## ordered Zr₀.₅Ti₀.₅Si(100) [No. 31], 7.5-Å-thick slab
DFT-PBE results
surface energy: 1.82 J/m2

## WSeTe [Pnnm], sheet, 2 layers
GLLB-SC results
hole mass (harmonic mean over directions): 0.444 m_e

## Sr2AsH [P4/mmm], Te substituting for As, under -1% of biaxial strain in the (001) plane (on the ordered crystal's own axes), 1 in 8
DFT-PBE results
density of states within about 0.4 eV of the Fermi level: 0.091 states/eV per atom

## beta-MgCl2 [P-3m1]
SevenNet-0+D3(BJ) (machine-learned potential) results
elastic constant C44: 4.54 GPa
Poisson's ratio (Hill average): 0.249

## CsCu₂Br₃ [No. 63], neutral Cu antisite on the Br site (CuBr) (4-fold site), 24-site supercell, all Δμ = 0 relative to the elemental phases
DFT (LDA) results
remark: doubtful: it includes the strain energy of another functional's geometry
defect formation energy: 3.66 eV

## InSb-I(110), 4.7-Å-thick slab
SevenNet-0 (machine-learned potential) results
surface energy: 0.28 J/m2

## CaZrSi₂(010) [No. 38], 6.1-Å-thick slab
MACE-MPA-0 (machine-learned potential) results
surface energy: 1.37 J/m2

## In₃Ga₂AlP₆ [No. 8], Ga-site Zn (ZnGa) (site 2 of 2), 1 of 6 replaced
DFT-r2SCAN results
lattice constant a: 13.37 Å
lattice constant b: 4.013 Å
lattice constant c: 11.34 Å
mean distance from the doped site to its 4 nearest neighbours: 2.405 Å
change in volume per atom: -0.198 %

## vacancy-ordered double perovskite Cs2TeCl6 [Fm-3m], (111) surface, 6.2 Å film
DFT-HSE06 results
calculated smallest direct gap: 3.913 eV

## Pt2SSe2Te [P3m1]
PBE+D3(BJ) results
density of states within about 0.2 eV of the Fermi level: 0.311 states/eV per atom

## ordered Cs₀.₅Rb₀.₅KSe₃ [No. 8]
DFT-PBEsol results
energy of formation: -0.80 eV/atom

## TlF₃ [No. 167]
PW91 results
volume: 17.1 Å³/atom
measured: TlF3 (Pnma): volume 12.25 Å³/atom (diffraction)

## fcc Ac, substitutional Cs atom (CsAc), 12.5% Cs-doped
DFT-r2SCAN results
density of states within about 0.4 eV of the Fermi level: 1.564 states/eV per atom

## ordered Sn₀.₅Si₀.₂₅Ge₀.₂₅O₂ [No. 71]
DFT-PBEsol results
mean electronic relative permittivity: 4.341

## In₅AlP₄As₂ [No. 156], neutral In self-interstitial (Inᵢ), 36-site supercell, all Δμ = 0 relative to the elemental phases
DFT-r2SCAN results
remark: doubtful
defect formation energy: 3.07 eV

## ordered YScAl₀.₅In₀.₅N₃ [No. 10]
r²SCAN0 results
remark: doubtful: it includes the strain energy of another functional's geometry
energy of mixing from YScInN3 and YScAlN3 in the P2/m structure: 55.59 meV/atom

## Ca₂NBr(112̄0) [No. 166], 7.3-Å-thick slab
HSE06@PBE results
calculated smallest direct gap: 2.160 eV

## wurtzite AlAs [P63mc], (11-20) surface, 6.0 Å film
DFT-r2SCAN results
remark: doubtful: it includes the strain energy of another functional's geometry
surface energy: 0.84 J/m2

## CaSi2 [P4332], neutral Si vacancy, 24-atom cell, Si-rich
DFT-PBE results
remark: doubtful
defect formation energy: 0.83 eV

## LiBeIrCu [No. 216], Ir-site Ni (NiIr), 25% Ni-doped
DFT-PBEsol results
lattice constant a: 5.492 Å
mean distance from the doped site to its 8 nearest neighbours: 2.366 Å
change in volume per atom: -1.456 %

## Cu3TaSeS3 [R3m]
DFT-r2SCAN results
energy of formation: -0.70 eV/atom

## BaN₂ [No. 15], Ba-site Zr (ZrBa), 25% Zr-doped
DFT-r2SCAN results
density of states within about 0.4 eV of the Fermi level: 0.471 states/eV per atom

## PbSnSeTe(112̄0) [No. 160], 4.4-Å-thick slab
PET-MAD-S 1.6 (machine-learned potential) results
surface energy: 0.19 J/m2

## L12 MnPt3 [Pm-3m], (111) surface, 6.8 Å film
DFT-PBEsol results
density of states within about 0.2 eV of the Fermi level: 1.074 states/eV per atom
spin polarisation near the Fermi level: -4.42 %
largest spin moment on one atom: 4.423 μB